Crystal, Symmetry, System, Functional, Remark, Result, measured
cubic antiperovskite Sr3BiN, -, -, r²SCAN+rVV10, -, formation enthalpy -1.1 eV atom⁻¹, -
HoWSiB2, #11, -, r²SCAN, -, theoretical density 10.22 g/cm3; energy above the convex hull of competing phases 51 meV per atom; electronic DOS g(E_F) 0.30 per eV per atom, -
intermetallic PuMgNi, #63, -, r²SCAN, the magnetic order is undecided, magnetic moment per atom 1.8 μB/atom, -
SmAg2Ge2 (samarium silver germanide), #139, (103) surface, RPBE, -, DFT (RPBE) adsorption energy for H* 0.05 eV, -
Ti2W4Al2C5 (titanium tungsten aluminum carbide), #187, -, PBEsol, -, calculated band gap 0.0 eV, -
"SiO2: α-quartz with 3 C and 1 H added, and 3 Si removed, in charge state +1, structure 888a4c", -, -, r²SCAN, -, energy difference ΔE with respect to the starting configuration -11.04 eV, -
K4AgBr5 (potassium silver bromide), #166, -, r²SCAN+rVV10, -, V/N 32 Å³/atom, -
LiY2Rh3, R-3m, (11-23) surface, r²SCAN, -, surface energy γ 1.4 J/m², -
ZrRhGe (zirconium rhodium germanide), #62, -, r²SCAN+rVV10, -, calculated band gap 0.0 eV, -
NpGe2Si, #123, -, r²SCAN, -, theoretical density 9.31 g/cm3; energy above the convex hull of competing phases 93 meV per atom; crystal binding energy relative to isolated atoms 4.50 eV atom⁻¹; electronic DOS g(E_F) 0.59 per eV per atom, -
TlBi2CuS4 (thallium bismuth copper sulfide), #36, -, r²SCAN, -, magnetic moment per atom 0.0 μB/atom, -
"HfO2: monoclinic HfO2 with 1 O and 3 H added, in charge state −1, structure a6416d", -, -, our DFT code (PBEsol), -, energy difference ΔE with respect to the starting configuration -1.51 eV, -
Li3AlP2, Cmce, -, r²SCAN, -, magnetic moment per atom 0.0 μB/atom, -
Zr5CuSb3 (zirconium copper antimonide), #193, -, r²SCAN, -, theoretical density 7.86 g/cm3; energy above the convex hull of competing phases -60 meV per atom; crystal binding energy relative to isolated atoms 5.22 eV atom⁻¹; electronic DOS g(E_F) 0.48 per eV per atom, -
"GaAs:Zn ([Zn] = 10^19.3 cm⁻³, growth temperature 500 °C, anion share 1)", -, -, VASP (PBEsol with hybrid band edges), "in holes, at the solubility limit", log₁₀ of the upper limit on doping in cm⁻³ 19.15, -
Ba2InSbO6, #225, -, r²SCAN, -, formation enthalpy -2.4 eV atom⁻¹, -
Au3RhCl6 (gold rhodium chloride), #148, -, HSE06, -, calculated band gap 2.2 eV, -
defect chalcopyrite cadmium thiogallate, #82, point defect V_Cd (q = 0), r²SCAN+rVV10, -, net moment change per monovacancy (ΔM_vac) 0.00 μ_B, -
Sc3CoC4 (scandium cobalt carbide), #71, "(112) surface, no spin", r²SCAN, -, surface energy γ 1.7 J/m², -
lanthanum yttrium sulfide (LaYS3), #62, -, r²SCAN+rVV10, -, V/N 25 Å³/atom, -
CsCl-type HfRh, -, no spin, r²SCAN+rVV10, -, formation enthalpy -0.9 eV atom⁻¹, HfRh (Pm-3m): formation enthalpy = -192 kJ/mol (give or take 0.023)
CaMgO2, R-3m, -, r²SCAN, -, V/N 11 Å³/atom, -
CaHBr, P4/nmm, -, r²SCAN+rVV10, -, magnetic moment per atom 0.0 μB/atom, -
sodium pentafluorotellurate(IV) (NaTeF5), #8, -, PBEsol, -, formation enthalpy -2.3 eV atom⁻¹, -
SrSn3S4 (strontium tin sulfide), #36, -, r²SCAN, -, magnetic moment per atom 0.0 μB/atom, -
"20 µm, 2×10¹⁵ cm⁻³ doped 3C-BP drift region", -, -, "PBE bands corrected to HSE06 with PBE electron-phonon scattering, in energy-diffusion and device equations", -, voltage at breakdown 701 V; critical electric field 0.734 MV/cm, -
intermetallic PaPt2Sn, #225, -, r²SCAN, the magnetic order is undecided, maximum magnetic moment on an individual atom 0.26 μ_B; μ_0M 0.06 T; magnitude of the spin polarization at the Fermi level 4 %; min(E_non-FM) − E_FM 3 meV per magnetic atom, -
BaTm2NiO5 (barium thulium nickel oxide), #127, -, r²SCAN, 4f moments left out, magnetic moment per atom 0.0 μB/atom, -
ScSiTe, #63, -, PBE, -, V/N 26 Å³/atom, -
KLa2H2S2, #166, -, r²SCAN, -, magnetic moment per atom 0.0 μB/atom, -
intermetallic Li4BaNi(102), #125, no spin, r²SCAN, -, surface energy γ 0.3 J/m², -
intermetallic IrAuBe2(111), #225, another cut, PBE, -, surface energy γ 1.5 J/m², -